Formula & Space group & Case & Method & Remark & ω$_{max}$(Γ) [1/cm] & experiment \\
\hline
BaRhCoP$_2$ & I-4m2, #119 & keeping the BaRhCoAs$_2$ lattice & DFT-r2SCAN & without LO-TO splitting & 363 & - \\
SrBiAsO$_6$ & P312, #149 & (0001) in-plane biaxial strain of -1.2% & DFT-r2SCAN & without LO-TO splitting & 670 & - \\
La$_2$HfN & Immm, #71 & - & PET-OMat-S (machine-learned potential) & without LO-TO splitting & 477 & - \\
TiIrCoGe & I-4m2 & +2% uniaxial strain along [001] & PET-OMat-S (machine-learned potential) & without LO-TO splitting & 279 & - \\
TlLaHgBr$_6$ & P312, #149 & under 1 GPa pressure & DFT-HSE06 & without LO-TO splitting & 162 & - \\
PtPdSi4 & P4/mmm & at 5 GPa & DFT-r2SCAN & without LO-TO splitting & 404 & - \\
ScCuS2 & R-3m & - & DFT-PBEsol & without LO-TO splitting & 445 & - \\
GeFBr & C2/m, #12 & - & rVV10 & without LO-TO splitting & 417 & - \\
WPt$_5$ & P-62m, #189 & under 1.5 GPa pressure & DFT-r2SCAN & without LO-TO splitting & 186 & - \\
MgAl$_2$Se$_4$ & P-42m, #111 & - & DFT-PBEsol & without LO-TO splitting & 411 & - \\
ZnTe & P6$_4$22, #181 & +2.25% axial strain along [0001] at fixed cross-section & DFT-PBEsol & without LO-TO splitting & 188 & unstrained ZnTe (zinc blende, F-43m): highest zone-centre phonon 177 cm⁻¹ (single crystal, 300 K, off-resonance Raman) \\
HfCr5Ga2 & P-4m2 & - & DFT-PBEsol & without LO-TO splitting & 346 & - \\
Ga$_3$BNSb$_3$ & Cm, #8 & - & DFT-r2SCAN & without LO-TO splitting & 906 & - \\
Ba$_2$Sr$_2$Zn$_4$Si$_3$Ge & I4mm, #107 & - & DFT-r2SCAN & without LO-TO splitting & 260 & - \\
NbGa3 & I4/mmm & +0.8% uniaxial strain along [001] & HSEsol & without LO-TO splitting & 259 & - \\
CsIF$_6$ & R-3, #148 & - & DFT-PBEsol & without LO-TO splitting & 557 & - \\
Hg$_4$S$_3$Te & Amm2, #38 & - & DFT (LDA) & without LO-TO splitting & 274 & - \\
L12 CrPt$_3$ & - & (110) in-plane biaxial strain of +2.25% & DFT-r2SCAN & without LO-TO splitting & 207 & - \\
Ag$_3$Sb & Pmmn, #59 & (010) in-plane biaxial strain of +1.5% & DFT-PBEsol & without LO-TO splitting & 147 & - \\
ilmenite-type MgGeO3 & R-3 & -1% uniaxial strain along [0001] & DFT-r2SCAN & without LO-TO splitting & 719 & unstrained MgGeO3 (R-3): highest zone-centre phonon 719 cm⁻¹ (powder, 293 K, Raman spectroscopy) \\
CsPbIrH6 & P3m1 & - & PET-OMAD-S (machine-learned potential) & without LO-TO splitting & 2013 & - \\
Sn$_5$S$_2$Se$_3$ & I4/mmm, #139 & keeping the Pb$_5$S$_2$Se$_3$ lattice & PET-MAD-S 1.6 (machine-learned potential) & without LO-TO splitting & 215 & - \\
Ca2IrAgC & P4/mmm & - & DFT-HSE06 & without LO-TO splitting & 787 & - \\
Cr2O & P-3m1 & - & HISS & not the ground state; doubtful; without LO-TO splitting & 549 & - \\
Sc$_2$O$_2$S & P-3m1, #164 & -1.5% strain applied along the [0001] axis & DFT-r2SCAN & without LO-TO splitting & 524 & - \\
BaMgNa$_2$V$_2$O$_8$ & P-3, #147 & - & DFT-r2SCAN & without LO-TO splitting & 912 & - \\
Br & R-3m, #166 & - & r2SCAN+D3(BJ) & without LO-TO splitting & 294 & Br (Cmce): highest zone-centre phonon 301 cm⁻¹ (Raman spectroscopy) \\
VMoN$_2$ & Pnnm, #58 & - & DFT-PBEsol & without LO-TO splitting & 707 & - \\
Cd$_4$HgS$_5$ & R3m, #160 & under 8 GPa pressure & DFT-PBEsol & without LO-TO splitting & 340 & - \\
CuHg$_2$GaS$_4$ & I-4, #82 & - & DFT-PBEsol & without LO-TO splitting & 336 & - \\
Sc2ZrN3 & Immm & -1.5% uniaxial strain along [010], other dimensions held & DFT-HSE06 & without LO-TO splitting & 565 & - \\
rock-salt BaTe & Fm-3m & +3% biaxial strain in the (110) plane & LAK & without LO-TO splitting & 90 & - \\